Bi$_{2}$O$_{2}$Te (R$\bar{3}$m, rhombohedral)
functional: PBE+D3(BJ)
E$_{f}$: -0.69 eV/atom

GaP, on the lattice of AlP
functional: PBE0
calculated VBM–CBM gap: 3.01 eV
experiment: unstrained GaP (F-43m): band gap = 2.26 eV (300 K)

ZnCdCs$_{6}$Br$_{10}$ (I$\bar{4}$2m, tetragonal), +1% biaxial strain in the (001) plane
functional: PET-OMAD-S (machine-learned potential)
average volume per atom: 38.8 Å3/atom

Ge$_{3}$Si (R3m, rhombohedral), -3% biaxial strain in the (10-10) plane
functional: r2SCAN
electron effective mass m*: 0.28 m_e

MnAg$_{3}$F$_{6}$ (R$\bar{3}$, rhombohedral)
functional: PBE+U
average volume per atom: 15.9 Å3/atom

InZn$_{2}$LiSe$_{4}$ (I$\bar{4}$2m, tetragonal), at 0.5 GPa
functional: PBEsol
calculated minimum vertical band gap: 1.320 eV

SrRuO3 (I4/mcm)
functional: PBEsol
remark: doubtful: it includes the strain energy of another functional's geometry
energy relative to the C2/m phase: -1.41 meV per atom

Hg$_{3}$Cd$_{2}$MgS$_{6}$ (P3m1, trigonal)
functional: SevenNet-l3i5 (machine-learned potential)
E$_{f}$: -0.51 eV/atom